{"formula": "alpha-cadmium sulfate", "sg": "Pmn2₁", "xc": "DFT (PBE)", "bulk modulus [GPa]": 52}
{"formula": "Na2CuBe3P3", "sg": "R3m", "xc": "r2SCAN+rVV10", "bulk modulus [GPa]": 64}
{"formula": "tetragonal GdZnSn₂", "sg": "P4/nmm", "xc": "DFT (r2SCAN)", "bulk modulus [GPa]": 65}
{"formula": "CaCu3Ti4O12", "sg": "Im-3", "xc": "DFT (r2SCAN)", "bulk modulus [GPa]": 228, "observed": "bulk modulus 212 GPa (powder, energy-dispersive X-ray diffraction to 46 GPa at room temperature)"}
{"formula": "trigonal CsKAu₃As₂", "sg": "P3̄m1", "xc": "r2SCAN+rVV10", "bulk modulus [GPa]": 21}
{"formula": "monoclinic K₂Mo₅O₁₅", "sg": "P2₁/m", "xc": "r2SCAN+rVV10", "bulk modulus [GPa]": 68}
{"formula": "orthorhombic MgNiGe", "sg": "Pnma", "xc": "DFT (r2SCAN)", "bulk modulus [GPa]": 107}
{"formula": "trigonal LaVO₄ (lanthanum vanadate)", "sg": "P3₁21", "xc": "DFT (r2SCAN)", "bulk modulus [GPa]": 40, "observed": "LaVO4 (P21/c): bulk modulus 99 GPa (equation of state)"}
{"formula": "BaRu2Sb2", "sg": "I4/mmm", "case": "no spin", "xc": "DFT (r2SCAN)", "bulk modulus [GPa]": 63}
{"formula": "NaTcO4", "sg": "I-42m", "xc": "DFT (r2SCAN)", "bulk modulus [GPa]": 25}
{"formula": "FeNiGe", "sg": "P-62m", "xc": "DFT (r2SCAN)", "bulk modulus [GPa]": 156}
{"formula": "trigonal Ta₆CN₂", "sg": "P312", "xc": "DFT (r2SCAN)", "bulk modulus [GPa]": 297}
{"formula": "orthorhombic BaPbO₃ (barium metaplumbate)", "sg": "Imma", "xc": "DFT (PBE)", "bulk modulus [GPa]": 97}
{"formula": "tetragonal NaNH₂ (sodium amide)", "sg": "I4̄", "xc": "DFT (r2SCAN)", "bulk modulus [GPa]": 15}
{"formula": "tetragonal NaRh₆Zn₄Sn", "sg": "I4/mmm", "xc": "DFT (r2SCAN)", "bulk modulus [GPa]": 169}
{"formula": "rhombohedral V₃Re₂Os₂Al", "sg": "R3̄m", "xc": "DFT (r2SCAN)", "bulk modulus [GPa]": 295}
{"formula": "monoclinic VMoB₄", "sg": "P2₁/m", "xc": "DFT (r2SCAN)", "bulk modulus [GPa]": 293}
{"formula": "Ir2S3", "sg": "Pbcn", "xc": "DFT (r2SCAN)", "bulk modulus [GPa]": 191}
{"formula": "Ta6Ni7Ir2Pt5", "sg": "C2/m", "xc": "DFT (r2SCAN)", "bulk modulus [GPa]": 261}
{"formula": "cubic VCo₆Be₁₆", "sg": "Fd3̄m", "case": "no spin", "xc": "DFT (r2SCAN)", "bulk modulus [GPa]": 159}
{"formula": "α-quartz beryllium fluoride", "xc": "DFT (r2SCAN)", "bulk modulus [GPa]": 24, "observed": "BeF2 (amorphous): bulk modulus 19 GPa (adiabatic)"}
{"formula": "2H-SnS2", "sg": "P-3m1", "xc": "r2SCAN+rVV10", "bulk modulus [GPa]": 36, "observed": "bulk modulus 29 GPa (berndtite, single crystal, linear P-V fit to 5 GPa, static compression)"}
{"formula": "hexagonal BaPt₂Cu₃", "sg": "P6/mmm", "xc": "DFT (r2SCAN)", "bulk modulus [GPa]": 111}
{"formula": "hexagonal K₃Mo₆Te₆F", "sg": "P6̄m2", "xc": "r2SCAN+rVV10", "bulk modulus [GPa]": 24}
{"formula": "orthorhombic EuNbO₂N", "sg": "Pmc2₁", "xc": "DFT (r2SCAN)", "bulk modulus [GPa]": 156}
{"formula": "tetragonal GdRuSi", "sg": "P4/nmm", "xc": "DFT (r2SCAN)", "bulk modulus [GPa]": 100}
{"formula": "monoclinic Mn₂FeGeO₇(OH)", "sg": "Pm", "xc": "DFT (r2SCAN)", "bulk modulus [GPa]": 210}
{"formula": "orthorhombic MnCrGeO₆", "sg": "Pnc2", "xc": "r2SCAN+U", "bulk modulus [GPa]": 248}
{"formula": "KAu5", "sg": "P6/mmm", "xc": "DFT (r2SCAN)", "bulk modulus [GPa]": 92}
{"formula": "LiNdS2", "sg": "R-3m", "xc": "DFT (PBE)", "bulk modulus [GPa]": 44}
{"formula": "hexagonal Rh₂HfSi", "sg": "P6₃/mmc", "xc": "DFT (PBE)", "bulk modulus [GPa]": 194}
{"formula": "hexagonal CaPdAs", "sg": "P6̄m2", "case": "no spin", "xc": "DFT (r2SCAN)", "bulk modulus [GPa]": 75}